How well do first-principles methods describe Rb3TlF6 (I4/mmm)?

### Volume
| source | value | notes |
|---|---|---|
| lab | 20.11 Å³/atom | diffraction |
| the RPA on the volume (on PBEsol's orbitals) | 22.82 Å³/atom | calculated |
| PBE0 | 23.49 Å³/atom | calculated |
| r2SCAN | 22.63 Å³/atom | calculated |